CaB8O11(OH)4 (P21, monoclinic) by r2SCAN => elastic tensor component C11 60.7 GPa, elastic tensor component C12 6.5 GPa, elastic tensor component C13 12.9 GPa, elastic tensor component C22 53.7 GPa, elastic tensor component C23 25.6 GPa, elastic tensor component C33 169 GPa
RbSbSe2 (P-1, triclinic) by r2SCAN+rVV10 => mean net atomic charge of Rb from Bader analysis 0.80 e, mean net atomic charge of Sb from Bader analysis 0.91 e, mean net atomic charge of Se from Bader analysis -0.86 e
Ag5Al (P-62m, hexagonal) by r2SCAN => mean imaginary dielectric constant ε₂ due to interband transitions at wavelengths of 800 to 2500 nm 35
TiV5Ga2 (P-4m2, tetragonal) by r2SCAN => bare Drude plasma energy 2.33 eV, position of the lowest plasmon resonance 18.36 eV, solar absorptivity of the opaque material 41 %, visible transmittance T_vis at a film thickness of 10 nm 17 %, mean imaginary dielectric constant ε₂ due to interband transitions at wavelengths of 800 to 2500 nm 45
ZrMn6Sn4Ge2 (P6/mmm, hexagonal) by r2SCAN => Mn–Ge nearest-neighbor distance 2.55 Å, Mn–Sn nearest-neighbor distance 2.85 Å, Zr–Sn nearest-neighbor distance 2.90 Å
NdEuCuS3 (Pnma, orthorhombic) by r2SCAN => Cu–S nearest-neighbor distance 2.31 Å, Nd–S nearest-neighbor distance 2.86 Å, Eu–S nearest-neighbor distance 2.97 Å
AuRhS2 (C2/c, monoclinic) by HSE06 => computed energy gap 1.05 eV
SrPt2Ga4 (Pnma, orthorhombic) by r2SCAN => Pt–Ga nearest-neighbor distance 2.53 Å, Sr–Ga nearest-neighbor distance 3.07 Å
BaCuSi2P3 (P21/m, monoclinic) by r2SCAN => mean net atomic charge of Ba from Bader analysis 1.45 e, mean net atomic charge of Cu from Bader analysis 0.19 e, mean net atomic charge of Si from Bader analysis 1.52 e, mean net atomic charge of P from Bader analysis -1.56 e
CrAmTeO6 (P-31c) by r2SCAN+U => m* of holes parallel to the (001) plane 22 mₑ, hole effective mass along c 16 mₑ
SrCu(TeO3)2 (C2/c) by r2SCAN+U => V/N 16.6 Å3/atom; vs experiment: SrCu(TeO3)2 (P4132): volume = 16.17 Å³/atom (diffraction)
Rb2SbO(OH)5 (P-1, triclinic) by r2SCAN shifted to the HSE06 gap => refractive index n (λ → ∞) 1.63, high-frequency dielectric constant 2.65, real part of the complex refractive index at 589 nm 1.64, optical anisotropy Δn in the long-wavelength limit 0.037, birefringence at 589 nm 0.038, reciprocal dispersive power 56
Ti5TaSn2 (I4/mmm, tetragonal) by r2SCAN => DOS(E_F) 0.73 per eV per atom
WPt3 (Pmmn, orthorhombic) by r2SCAN => spectral reflectance R(λ) at 450 nm 62 %, spectral reflectance R(λ) at 550 nm 62 %, spectral reflectance R(λ) at 633 nm 60 %, spectral reflectance R(λ) at 650 nm 60 %
NaTlSrI4 (Imma, orthorhombic) by r2SCAN+rVV10 => mean net atomic charge of Na from Bader analysis 0.87 e, mean net atomic charge of Tl from Bader analysis 0.62 e, mean net atomic charge of Sr from Bader analysis 1.55 e, mean net atomic charge of I from Bader analysis -0.76 e
C5H4AgN2O6Re (P21/c, monoclinic) by r2SCAN+rVV10 => average Bader volume per Ag atom 19.6 Å^3, average Bader volume per Re atom 11.8 Å^3, average Bader volume per C atom 8.6 Å^3, average Bader volume per O atom 17.1 Å^3, average Bader volume per N atom 13.3 Å^3, average Bader volume per H atom 4.1 Å^3
MgP2 (Pna21, orthorhombic) by r2SCAN shifted to the HSE06 gap => refractive index along the a axis at 589 nm 2.75, refractive index along the b axis at 589 nm 2.84, refractive index along the c axis at 589 nm 3.05
CaAl2Si2-type BaCd2As2 by r2SCAN+rVV10 shifted to the HSE06 gap => refractive index n (λ → ∞) 3.37, high-frequency dielectric constant 11.3, real part of the complex refractive index at 589 nm 4.00, optical anisotropy Δn in the long-wavelength limit 0.142, birefringence at 589 nm 0.108, photon energy hν at the 1 per micron onset of direct absorption 1.04 eV
Ag2UBr6 (R-3, rhombohedral) by r2SCAN+U => m* of holes parallel to the (001) plane 2.8 mₑ, hole effective mass along c 8.6 mₑ
AgGaAl (P3m1, trigonal) by r2SCAN => volume-specific absorption cross-section σ_abs/V of a small sphere in H₂O (400–700 nm) 6.1 μm²/μm³, volume-specific absorption cross-section σ_abs/V of a small sphere in H₂O (700–1350 nm) 1.9 μm²/μm³
BaPtIn (P213) by r2SCAN => Pt–In nearest-neighbor distance 2.64 Å, Ba–Pt nearest-neighbor distance 3.24 Å
ScCoPdAl (F-43m) by r2SCAN => bare Drude plasma energy 4.08 eV, position of the lowest plasmon resonance 15.01 eV, Q_LSP (−ε′/ε″) at 633 nm 0.04, solar absorptivity of the opaque material 45 %, visible transmittance T_vis at a film thickness of 10 nm 29 %, mean imaginary dielectric constant ε₂ due to interband transitions at wavelengths of 800 to 2500 nm 27
La2RuRh3Sb4 (P-4m2, tetragonal) by r2SCAN => N(E_F) including spin-orbit coupling 0.59 per eV per atom
Hf5Mn4Ni (P4/mmm, tetragonal) by r2SCAN => principal component of the electric field gradient at the nickel site -2.07 ×10²¹ V/m², EFG asymmetry parameter η at the Ni site 0.00, size of the Ni NMR quadrupolar coupling C_Q 8.11 MHz, highest-frequency Ni NQR line 4.05 MHz